With r2SCAN meta-GGA, we obtain for ScNiSn (P-62m) a Ni–Sn nearest-neighbor distance of 2.62 Å and a Sc–Ni nearest-neighbor distance of 2.82 Å. With r2SCAN meta-GGA, we obtain for Mg₂Co₃Ni (R3̄m, rhombohedral) an Im ε_inter at ħω = 0.5 eV of 97, an Im ε_inter at ħω = 0.75 eV of 51, an Im ε_inter at ħω = 1 eV of 31, an Im ε_inter at ħω = 1.25 eV of 28, an Im ε_inter at ħω = 1.5 eV of 21 and an Im ε_inter at ħω = 2 eV of 15. With r²SCAN+rVV10 shifted to the HSE06 gap, we obtain for K3BiP2S8 (P212121) a threshold energy for direct absorption of 1 per micrometer of 3.29 eV, a calculated onset–gap separation (E_onset − E_gap) of 0.43 eV, a threshold energy for direct absorption of 10 per micrometer of 3.72 eV, a linear absorption coefficient (direct transitions, 589 nm) of 0.00 per μm and an ideal solar cell efficiency for a 0.5 μm thick absorber with direct absorption only of 2.8 %. Calculations on FeAsTe (P2₁, monoclinic) with r2SCAN meta-GGA yield an average QTAIM atomic volume of Fe of 11.4 Å³, an average QTAIM atomic volume of As of 19.3 Å³ and an average QTAIM atomic volume of Te of 23.2 Å³. Calculations on Er₂NCl₃ (C2/m, monoclinic) with r²SCAN+rVV10 yield an effective electron mass in the b direction of 0.83 m_e, an electron effective mass along a direction 15° from [100] of 1.4 m_e and a m_e* at 15° from the ab-plane normal of 4.4 m_e. With r2SCAN meta-GGA, we obtain for Sc₄CoPd (C2/c, monoclinic) a volume per atom of 20.0 Å³/atom. Calculations on Pd2PuO6 (P-31m) with r2SCAN meta-GGA yield a formation enthalpy of -1.48 eV per atom. Calculations on La₂NiGa₄Sn₂ (I4/mmm, tetragonal) with r2SCAN meta-GGA yield an ε′(633 nm) of -9.1 and an imaginary part of the dielectric function at 633 nm of 23. With r²SCAN+rVV10, we obtain for Rb₆Sn₅I₆F₁₀ (C2/m, monoclinic) a stiffness matrix element C44 of 6.3 GPa, a stiffness matrix element C55 of 10.4 GPa, a stiffness matrix element C66 of 10.6 GPa, a stiffness matrix element C15 of -8.6 GPa, a stiffness matrix element C25 of -0.5 GPa and a stiffness matrix element C35 of 0.8 GPa. Calculations on CuMnCr₂O₆ (P1, triclinic) with r²SCAN+U yield an average net Bader charge per Cu atom of 1.24 e, an average net Bader charge per Mn atom of 1.97 e, an average net Bader charge per Cr atom of 1.90 e and an average net Bader charge per O atom of -1.17 e. Calculations on La4Rh7Sb6 (Im-3m) with r2SCAN meta-GGA (remark: metallic, and in good metals electrons carry most of the heat) yield a K/μ of 2.38, a longitudinal sound velocity of 4.38 km/s, a transverse wave speed c_T of 2.27 km/s, an average sound speed v_avg of 2.54 km/s, a θ_Debye of 273 K and a minimal lattice thermal conductivity (k_min) of 0.64 W/m-K. Calculations on TlPH₂Se₂ (C2/m, monoclinic) with r²SCAN+rVV10 shifted to the HSE06 gap yield a n_∞ of 2.49, a clamped-ion dielectric permittivity ε(∞) of 6.18, a refractive index n (λ = 589 nm) of 2.71, a birefringence in the long-wavelength limit of 0.307, a birefringence at a wavelength of 589 nm of 0.340 and a threshold energy for direct absorption of 1 per micrometer of 2.58 eV. With r2SCAN meta-GGA, we obtain for TiCrC (P-62m) a Ti 3d PDOS at E_F (states/eV/Ti atom) of 0.25, a Cr 3d PDOS at E_F (states/eV/Cr atom) of 0.33 and a C 2p PDOS at E_F (states/eV/C atom) of 0.049. With r2SCAN meta-GGA, we obtain for ordered YPd₂Sn₀.₅Ge₁.₅ (P4̄m2, tetragonal) a formation enthalpy of -0.78 eV per atom. With r²SCAN with spin–orbit coupling, we obtain for CdBeS₂ (Pna2₁, orthorhombic) a VB split-off energy of 0.075 eV, a SOC-induced valence-band spin splitting of 0.00 meV and a spin splitting of the conduction band of 0.00 meV. In experiments on SnO2 (P42/mnm), the band gap is 3.6 eV (300 K, optical). In experiments on SnO2 (phase not stated), the band gap is 3.5 eV (approximate value, undoped n-type). With HSE06 hybrid DFT, we obtain for pyrite-type tin(IV) oxide a calculated E_g (direct) of 2.67 eV, a calculated energy gap including spin-orbit interaction of 2.57 eV and a calculated SOC-corrected minimum direct gap of 2.67 eV.